DFT results

* orthorhombic Fe₃CoPt₃Ni₅ (Pmmm): EAM (force field) shear modulus (Hill average) 54.33 GPa, Young's modulus (Hill average) 147.8 GPa, Poisson's ratio (Hill average) 0.360, longitudinal speed of sound in a polycrystal 4.386 km/s, transverse speed of sound in a polycrystal 2.049 km/s, elastic Debye temperature 301.5 K
* fluorite-type platinum dialuminide: r²SCAN volume 17 Å³ per atom [measured: volume 17.20 Å³/atom (diffraction)]
* trigonal ordered W₀.₅Mo₀.₅Se₁.₅Te₀.₅ (P3m1), -2.25% [1-100] uniaxial strain: GW (G0W0@LDA) (remark: doubtful) theoretical smallest direct gap 0.891 eV
* tetragonal PbCaSn₂O₆ (P4/mmm): SevenNet-l3i5 (machine-learned potential) (remark: without LO-TO splitting) highest zone-center phonon frequency 746 cm⁻¹
* trigonal Al₂NP (P3m1), (0001)-plane biaxial strain: -2%: LDA energy relative to the unstrained cell 8.688 meV/atom, mean in-plane stress, positive in tension -4.753 GPa
* monoclinic Hf₅NbN₆ (C2/m): GGA-PBEsol density of states within about 0.4 eV of the Fermi level 0.313 states/eV per atom
* orthorhombic ordered GaP₀.₅As₀.₂₅Sb₀.₂₅ (Amm2), -3% [100] uniaxial strain: r²SCAN theoretical band gap 0.3 eV
* TiNiGe half-Heusler: GW (G0W0@PBE) theoretical band gap 1.0 eV
* Cu2InGaO4 (Pmma): GGA-PBE volume 13 Å³ per atom
* trigonal titanium dichloride (P-3m1), at p = 1.5 GPa: PBE+D3(BJ) density of states within about 0.2 eV of the Fermi level 0.642 states/eV per atom
* PbZrO2Se (P4mm), -2% biaxial strain in the (100) plane: GGA-PBE volume 20 Å³ per atom
* cubic ordered Sn₀.₃₇₅Si₀.₆₂₅ (P-43m), +2.4% [111] uniaxial strain: GFN1-xTB (tight binding) (remark: without LO-TO splitting) highest zone-center phonon frequency 481 cm⁻¹
* MnFeNi6 (P4/mmm), -0.8% biaxial strain in the (001) plane: PET-OMat-S (machine-learned potential) energy relative to the unstrained cell 1.058 meV/atom, mean in-plane stress, positive in tension -1.926 GPa
* orthorhombic Ti₈Fe₇Al₁₅ (Imm2): GGA-PBE net magnetic moment 0.0 μB per atom
* orthorhombic TiNbAl₆ (Cmmm): r²SCAN (remark: without LO-TO splitting) highest zone-center phonon frequency 390 cm⁻¹
* CuScO2 (P63/mmc), on the lattice of CuGaO2: GGA-PBEsol (remark: without LO-TO splitting) highest zone-center phonon frequency 831 cm⁻¹